As measured, WSSe (P3m1) has an optical gap of 1.89 eV (film, 1 layer, 4 K, reflectance contrast and photoluminescence). When an atomically thin sheet of WSSe [P3̄m1] (3-layer slab) is calculated with PBE0@PBE, the computed band gap is 2.2 eV.
When an atomically thin sheet of ReSTe [R3m] (2-layer slab) is calculated with rev-vdW-DF2, the computed band gap is 0.0 eV.
As measured, GaAl3N4 (alloy, P63mc) has a band gap of 5.2 eV (film, doped, 295 K, photoluminescence). We ran HSE06@PBE on the (11-20) surface of GaAl3N4 [P3m1] (6.3 Å film) and found that its computed band gap is 3.8 eV.
In the lab, HfGeTe4 (Cmc21) shows a band gap of 0.6 eV (UV-vis-NIR absorption). We ran HSE06@PBE on HfGeTe4 [Cmc21] and found that its computed band gap is 0.6 eV.